Computed values

Within HSE06, trigonal HgSeS₃ (P3₁) is found to have a theoretical min. direct gap of 2.41 eV and a theoretical band gap with SOC of 2.37 eV. monoclinic Ni₂WO₆ (P2/c) was studied in r2SCAN+U, where its theoretical min. direct gap equals 2.20 eV. monoclinic In₂Ge₃Sb₂ (Pc) was studied in HSE06+D3, where its theoretical min. direct gap equals 0.72 eV and its mass density equals 5.77 g/cm3. monoclinic BaW₂O₇ (P2₁/c) was studied in r2SCAN, where its theoretical min. direct gap equals 3.11 eV. monoclinic Rb₂(NH₂)Cl (P2₁/m) was studied in r2SCAN+rVV10, where its theoretical min. direct gap equals 3.04 eV. Within HSE06, tetragonal RhNbO₄ (P4̄2₁m) is found to have a theoretical min. direct gap of 2.86 eV and a theoretical band gap with SOC of 2.71 eV. orthorhombic SrFeSi₂O₆ (C222₁) was studied in r2SCAN+U, where its theoretical min. direct gap equals 3.45 eV. orthorhombic LaGaO₂ (Pnma) was studied in r2SCAN, where its theoretical min. direct gap equals 0.22 eV. Within r2SCANh, α-B2O3 (P3121) is found to have a theoretical min. direct gap of 8.62 eV, a mass density of 2.55 g/cm3 and an energy relative to the most stable decomposition products of -1674 meV per atom. In experiments on it, the density is 2.56 g/cm³ (B2O3-I (hexagonal)). Within r2SCAN+rVV10, orthorhombic La₂Ni₂Se₅ (Pnma) (treated as non-magnetic) is found to have a theoretical min. direct gap of 0.17 eV. Within r2SCAN+rVV10, tetragonal TaCO₄ (I4₁/a) is found to have a theoretical min. direct gap of 3.55 eV. Within HSE06, alpha-Ga₂O₃ is found to have a theoretical min. direct gap of 4.87 eV. When it is measured, the smallest direct gap is 5.3 eV (α (corundum)). Within r2SCAN+U, monoclinic Lu₂NiCrO₆ (P2₁/c) is found to have a theoretical min. direct gap of 0.64 eV. Within r2SCAN+rVV10, monoclinic LiAsSe₂ (Pc) is found to have a theoretical min. direct gap of 0.68 eV. Experiment gives LiAsSe2 (Cc) a band gap of 1.11 eV (powder). Within HSE06, rhombohedral Be₆C₂O₃ (R3̄c) is found to have a theoretical min. direct gap of 3.53 eV. orthorhombic CuZnGaSe₂S (C222) was studied in HSE06, where its theoretical min. direct gap equals 1.65 eV, its mass density equals 5.04 g/cm3 and its energy relative to the most stable decomposition products equals 16 meV per atom. Within HSE06, trigonal Rh₂TeO₆ (P3̄1m) is found to have a theoretical min. direct gap of 3.28 eV. monoclinic CoTa₂O₇ (C2/m) was studied in r2SCAN+U+rVV10, where its theoretical min. direct gap equals 1.76 eV. orthorhombic NiFe₂O₄ (I2₁2₁2₁) was studied in HSE06, where its theoretical min. direct gap equals 3.25 eV, its mass density equals 5.34 g/cm3 and its energy relative to the most stable decomposition products equals 19 meV per atom. Experiment gives NiFe2O4 (spinel, Fd-3m) a density of 5.268 g/cm³. cubic Ba₃PbPo₃Te (Pm3̄m) was studied in HSE06, where its theoretical min. direct gap equals 1.72 eV. tetragonal GaSbO₄ (P4̄2₁m) was studied in HSE06, where its theoretical min. direct gap equals 2.96 eV and its theoretical band gap with SOC equals 2.96 eV. YAl3S6 (P4/ncc) was studied in r2SCAN+rVV10, where its theoretical min. direct gap equals 3.36 eV. Within HSE06+D3, monoclinic Bi₂CuCoO₆ (P2₁/c) is found to have a theoretical min. direct gap of 1.78 eV and a mass density of 8.71 g/cm3. monoclinic K₂AgMg₄Ga₄NOF₂₄ (Pm) was studied in HSE06, where its theoretical min. direct gap equals 2.77 eV and its theoretical band gap with SOC equals 2.68 eV.